Computed values

compound, space group, system, method, remark, result, observed
Mg₃FeSi₂O₈, #26, -, DFT-r2SCAN, -, volume 10 Å³ per atom, -
Ir₄GeSi₃, #26, -, SevenNet-0 (machine-learned potential), without LO-TO splitting, top optical phonon 346 cm⁻¹, -
SnGe3, P-4m2, +2% biaxial strain in the (110) plane, DFT-PBEsol, -, lattice constant a 4.176 Å; lattice constant c 6.031 Å; density 5.319 g/cm³; mean distance to the nearest neighbour 2.547 Å; shortest distance from Sn to its first shell of neighbours 2.636 Å; longest distance from Sn to its first shell of neighbours 2.636 Å, -
SiO₂, #33, "ε_biax = +3% in the (001) plane, all other strains zero", PBE+D3(BJ), doubtful, hole mass (harmonic mean over directions) 1.797 m_e, -
Ir₃Ga, #221, -, AM05, -, volume 14 Å³ per atom, -
CuSnO₂, #107, -, DFT-r2SCAN, -, theoretical band gap 0.0 eV, -
HfCoPtSi₂, #67, -, DFT-PBEsol, -, net moment 0.0 μB per atom, -
TaNbO₅, #6, +2.4% (010) biaxial strain, SevenNet-0+D3(BJ) (machine-learned potential), -, volume 15 Å³ per atom, -
Li₂FeCl₄, #65, -, DFT-PBEsol, -, density 2.722 g/cm³; mean distance to the nearest neighbour 2.463 Å; lattice constant a 7.226 Å; lattice constant b 10.18 Å; lattice constant c 3.507 Å; mean distance from the Fe site to its 6 nearest neighbours 2.442 Å, -
AuAg₃In₄, #156, +2.4% uniaxial strain parallel to [0001], DFT-PBEsol, -, lattice constant a 3.178 Å; lattice constant c 18.55 Å; density 10.03 g/cm³; mean distance to the nearest neighbour 2.897 Å; shortest distance from In to its first shell of neighbours 2.887 Å; longest distance from In to its first shell of neighbours 3.306 Å, -
zinc-blende ZnS, -, -, PET-OMAD-S (machine-learned potential), -, volume 19 Å³ per atom, volume 20.51 Å³/atom (diffraction)
RhCo₆, #63, -, PET-OMat-S (machine-learned potential), without LO-TO splitting, top optical phonon 324 cm⁻¹, -